{"formula": "Fe₃GaSi₂", "sg": "P6/mmm", "xc": "PBEsol", "net magnetic moment [μB per atom]": 0.68}
{"formula": "RuNiSi", "sg": "P3m1", "case": "Pt substituting for Ru (next to 5 Ni, 3 Ru and 6 Si), 25% Pt", "xc": "HSE06", "density of states within about 0.4 eV of the Fermi level [states/eV per atom]": 0.336}
{"formula": "Ag2Al2SSe3", "sg": "C2", "case": "(100) surface, 5.4 Å film", "xc": "SCAN", "remark": "doubtful: the result may owe much to the strain of another method's geometry", "computed smallest direct gap [eV]": 2.025}
{"formula": "ordered In₀.₆₂₅Al₀.₃₇₅P", "sg": "Cm", "xc": "HSE06", "computed widest gap near the Fermi level [eV]": 2.168, "computed gap between filled and empty levels [eV]": 2.168}
{"formula": "lead hafnate(112̄0) surface", "sg": "R3̄", "case": "film 8.5 angstroms in thickness", "xc": "HSE06", "computed band gap [eV]": 4.40, "experiment": "bulk PbHfO3 (perovskite, Pbam): band gap = 3.4 eV (optical measurement)"}
{"formula": "ordered Ga₀.₄Al₀.₆As", "sg": "Cm", "case": "neutral antisite Ga on the As sublattice (site 2 of 5), 30-site supercell", "xc": "r2SCAN", "mean outward shift of the defect site's first shell of neighbours [Å]": 0.023, "largest shift of a host atom [Å]": 0.054}
{"formula": "zinc-blende GaAs", "sg": "F-43m", "case": "Ir substituting for Ga, 1 in 16", "xc": "r2SCAN", "substitution energy [eV]": 2.27}
{"formula": "Y2TaNbSi2", "sg": "P-4m2", "case": "neutral Ta interstitial, 24-atom cell", "xc": "r²SCAN+D3(BJ)+SOC", "density of states within about 0.4 eV of the Fermi level [states/eV per atom]": 0.600}
{"formula": "Ti₄Ru₅Ga", "sg": "P4/mmm", "xc": "PBEsol", "remark": "without LO-TO splitting", "highest zone-center phonon frequency [cm⁻¹]": 376}
{"formula": "ordered GaAs₀.₆Sb₀.₄", "sg": "Cm", "case": "neutral interstitial F, 30-site supercell", "xc": "HSE06", "computed widest gap near the Fermi level [eV]": 0.495, "computed gap between filled and empty levels [eV]": 0.000, "experiment": "GaAs0.6Sb0.4 (alloy, F-43m): band gap = 0.95 eV (298 K, E0 transition; flash-evaporated films and bulk samples, optical measurement)"}
{"formula": "Sr₂CaIn₄O₉", "sg": "R32", "xc": "r2SCAN", "remark": "doubtful", "hole mass (harmonic mean over directions) [m_e]": 1.548}
{"formula": "BaCaZnAs₂(1 1 0) surface", "sg": "Cmc2₁", "case": "film 16.7 angstroms in thickness", "xc": "vdW-DF-C09", "electron affinity [eV]": 1.48}
{"formula": "PuOs₂Si₂", "sg": "I4/mmm", "xc": "LDA", "volume [Å³ per atom]": 16.1}
{"formula": "NaGaAs", "sg": "C2/m", "case": "neutral antisite Ga on the As sublattice, 36-atom supercell, elemental reference states", "xc": "HSE06", "remark": "doubtful: it includes the strain energy of another functional's geometry", "formation energy [eV]": 2.33}
{"formula": "Pd₅Ag₄Zn(1 1 0) surface", "sg": "P4/mmm", "case": "film 4.0 angstroms in thickness", "xc": "PBEsol", "density of states within about 0.2 eV of the Fermi level [states/eV per atom]": 0.607}
{"formula": "HfZr2Ni4Bi4", "sg": "Fmm2", "case": "neutral Bi vacancy (8-fold site), 33-atom cell", "xc": "HSE06", "computed gap between filled and empty levels [eV]": 0.204, "net spin moment of the cell [μB]": 1, "largest spin moment on one atom [μB]": 0.251}
{"formula": "Ir₅Sn₇", "sg": "I4mm", "case": "Sb on the Sn site (site 2 of 3), 1/21 substitution", "xc": "HSE12s", "density of states within about 0.4 eV of the Fermi level [states/eV per atom]": 0.263}
{"formula": "Au2Ag3", "sg": "C2/m", "case": "(001) surface, 9.1 Å film", "xc": "vdW-DF-cx", "work function [eV]": 4.30}
{"formula": "In₂B₅N₇", "sg": "Cm", "case": "Ga on the B site (site 4 of 5), 1/15 substitution", "xc": "r²SCAN+rVV10", "substitution energy [eV]": 1.18}
{"formula": "Tl₂CdGeS₄(0 0 1) surface", "sg": "I4̄2m", "case": "film 13.0 angstroms in thickness", "xc": "SevenNet-l3i5 (machine-learned potential)", "surface energy [J/m²]": 0.53}
{"formula": "Mg₂Y₃In", "sg": "P3̄m1", "xc": "r²SCAN+SOC", "density of states within about 0.4 eV of the Fermi level [states/eV per atom]": 0.769}
{"formula": "Ga2Al3Sb5", "sg": "I-4m2", "case": "(100) surface, 6.5 Å film", "xc": "HISS", "computed band gap [eV]": 0.74}
{"formula": "δ′-Ti2N", "sg": "I41/amd", "case": "Si substituting for Ti, 1 in 20", "xc": "r2SCAN", "lattice constant a [Å]": 4.116, "lattice constant c [Å]": 8.765, "mean distance from the doped site to its 3 nearest neighbours [Å]": 1.951, "change in volume per atom [%]": -1.582}
{"formula": "Ti2Sn", "sg": "Cmcm", "case": "(001) surface, 8.9 Å film", "xc": "PBEsol", "work function [eV]": 4.27}